Computed values

## Ti$_{5}$As$_{3}$ in P6$_{3}$/mcm, hexagonal
PBE results
ΔH$_{f}$: -0.87 eV atom⁻¹

## CuCdO$_{4}$H$_{4}$ in P2$_{1}$, monoclinic
r2SCAN+rVV10 results
ΔH$_{f}$: -1.04 eV atom⁻¹

## Be$_{4}$TaC$_{3}$ in R$\bar{3}$m, rhombohedral
r2SCAN results
ΔH$_{f}$: -0.36 eV atom⁻¹

## CdAs2 in Pna21
r2SCAN+rVV10 results
ΔH$_{f}$: -0.11 eV atom⁻¹
expt.: CdAs2 (I4122): formation enthalpy -23.4 kJ/mol (emf of a molten-salt cell)

## CdCuBS$_{3}$ in C2, monoclinic
HSEsol results
ΔH$_{f}$: -0.48 eV atom⁻¹

## LaFeTeO6 in P312
r2SCAN+U results
ΔH$_{f}$: -2.20 eV atom⁻¹

## Ag$_{17}$Te$_{2}$ in P$\bar{1}$, triclinic, ISPIN = 1
r2SCAN+rVV10 results
ΔH$_{f}$: 0.00 eV atom⁻¹

## Li2Mn4CdP4 in P-4m2
r2SCAN results
ΔH$_{f}$: -0.61 eV atom⁻¹

## Si$_{2}$ON$_{2}$ in P4$_{2}$/m, tetragonal
r2SCAN results
ΔH$_{f}$: -1.75 eV atom⁻¹
expt.: Si2ON2 (sinoite, Cmc21): formation enthalpy -925 kJ/mol, or -1.917 eV/atom (298.15 K)

## NdSmMg2Ag4 in P4/mmm
PBE results
ΔH$_{f}$: -0.30 eV atom⁻¹

## full-Heusler AlNbFe$_{2}$ in Fm$\bar{3}$m, cubic
r2SCAN results
ΔH$_{f}$: -0.22 eV atom⁻¹

## ErSF in P4/nmm, tetragonal
PBE results
ΔH$_{f}$: -2.99 eV atom⁻¹

## Ga$_{3}$Ir$_{2}$Mg$_{2}$Sc in P$\bar{6}$m2, hexagonal
PBE results
ΔH$_{f}$: -0.53 eV atom⁻¹

## Zn$_{4}$MnMg in F$\bar{4}$3m, cubic
r2SCAN results
ΔH$_{f}$: -0.12 eV atom⁻¹

## Ga$_{2}$Fe$_{3}$Ge$_{3}$ in P$\bar{4}$n2, tetragonal
LDA results
ΔH$_{f}$: -0.21 eV atom⁻¹

## Cs$_{3}$Sb in Pm$\bar{3}$m, cubic
PBE results
ΔH$_{f}$: -0.23 eV atom⁻¹

## CaSO$_{3}$ in P2$_{1}$/m, monoclinic
PBE results
ΔH$_{f}$: -2.10 eV atom⁻¹
expt.: CaSO3 (phase not stated): formation enthalpy -1156 kJ/mol (298 K)

## TiRhLiO$_{4}$ in Imma, orthorhombic
r2SCAN results
ΔH$_{f}$: -2.27 eV atom⁻¹

## Ru$_{3}$ZrB in Pm$\bar{3}$m, cubic
r2SCAN results
ΔH$_{f}$: -0.50 eV atom⁻¹

## TiMnF$_{6}$ in R$\bar{3}$, rhombohedral
PBE results
ΔH$_{f}$: -3.04 eV atom⁻¹

## PdIr$_{3}$Fe$_{3}$Mn in C2/m, monoclinic
r2SCAN results
ΔH$_{f}$: -0.21 eV atom⁻¹

## AgCsCl$_{2}$ in P3$_{1}$21, trigonal
r2SCAN results
ΔH$_{f}$: -1.44 eV atom⁻¹

## CdPd3O4 in Pm-3n
r2SCAN results
ΔH$_{f}$: -0.76 eV atom⁻¹

## Mg$_{2}$CaAsP in P3m1, trigonal
r2SCAN+rVV10 results
ΔH$_{f}$: -1.14 eV atom⁻¹